{"formula": "Y5Co2Cu", "sg": "Fmmm", "case": "neutral Cu vacancy, 32-atom cell, from the pure elements", "xc": "HSE06", "remark": "doubtful: it includes the strain energy of another functional's geometry", "defect formation enthalpy ΔHf [eV]": 1.26}
{"formula": "Ti3Nb2C2N3", "sg": "I4/mmm", "case": "(110) surface, 8.6 Å film", "xc": "HSE12s", "remark": "doubtful: it includes the strain energy of another functional's geometry", "surface energy σ [J m⁻²]": 1.54}
{"formula": "Hf2ZrNbN4", "sg": "I-4m2", "case": "(100) surface, 6.7 Å film", "xc": "PBEsol", "calculated band gap [eV]": 0.00}
{"formula": "Ba5Sr4Mg(110) surface", "sg": "P4/mmm, tetragonal", "case": "12.3 Å slab", "xc": "PBEsol", "surface energy σ [J m⁻²]": 0.38}
{"formula": "Mg2ZrPt3", "sg": "P4/mmm, tetragonal", "case": "Zr_Pt^{0} (next to 8 Mg and 4 Pt), 24-atom host supercell", "xc": "r2SCAN", "mean outward displacement of first-shell atoms from the defect site [Å]": 0.098, "maximum host-atom displacement Δr_max [Å]": 0.148}
{"formula": "Nb2Ni9Cu", "sg": "P4/mmm", "case": "Au substituting for Cu, 1 in 4", "xc": "LDA", "remark": "doubtful: it includes the strain energy of another functional's geometry", "substitution energy [eV]": 0.24}
{"formula": "digallium pentatelluride", "sg": "I4/m, tetragonal", "case": "Zr_Ga, 1 in every 8 substituted", "xc": "HSE06", "calculated largest eigenvalue gap in the neighborhood of the Fermi level [eV]": 1.538, "calculated electronic gap between occupied and empty levels [eV]": 0.000, "experiment": "Ga2Te5 (I4/m): smallest direct gap 1.36 eV (film, optical absorption corrected for scattering)"}
{"formula": "Y5Si3", "sg": "P63/mcm", "case": "Re substituting for Si, 1 in 12", "xc": "r2SCAN", "substitution energy [eV]": 2.93}